Volume: calculated and measured

rock-salt ZrC (Fm-3m)
- calculated, GGA-PBEsol: 12.72 Å³/atom
- calculated, r²SCAN: 13.07 Å³/atom
- calculated, HSE: 12.9 Å³/atom
- measured: 12.98 Å³/atom (298 K, diffraction)

HgCN2 (P21/c)
- calculated, optPBE-vdW: 16.25 Å³/atom
- calculated, rVV10: 15.74 Å³/atom
- calculated, r2SCAN+D4: 15.3 Å³/atom
- measured: 15.25 Å³/atom (diffraction)

C2H6Zn (P21/c)
- calculated, r2SCAN+rVV10: 9.174 Å³/atom
- calculated, CHGNet 0.3.0+D3(BJ) (machine-learned potential): 8.877 Å³/atom
- calculated, PET-MAD-S 1.6+D3(BJ) (machine-learned potential): 9.417 Å³/atom
- measured: 10.61 Å³/atom (150 K, diffraction)

Sb2CNS3F11 (P-1)
- calculated, r2SCAN+rVV10: 16.08 Å³/atom
- measured: 17.04 Å³/atom (123 K, diffraction)

GdHg (Pm-3m)
- calculated, GGA-PBEsol: 25.15 Å³/atom
- calculated, r²SCAN: 25.96 Å³/atom
- calculated, GGA-PBE: 26.73 Å³/atom
- measured: 25.72 Å³/atom (diffraction)

orthorhombic CuGeO3
- calculated, GGA-PBE: 14.05 Å³/atom
- calculated, PBE0: 13.07 Å³/atom
- calculated, HSE: 13.16 Å³/atom
- measured: 11.95 Å³/atom (diffraction)
- measured: 11.98 Å³/atom (diffraction)

Al4CO4 (Cmc21)
- calculated, HSE: 12.39 Å³/atom
- calculated, r²SCAN: 12.38 Å³/atom
- calculated, GGA-PBE: 12.73 Å³/atom
- measured: 12.46 Å³/atom (diffraction)

GdBi2O4I (P4/mmm)
- calculated, r2SCAN+rVV10: 18.44 Å³/atom
- calculated, r²SCAN: 18.79 Å³/atom
- calculated, GGA-PBE: 19.26 Å³/atom
- measured: 18.45 Å³/atom (diffraction)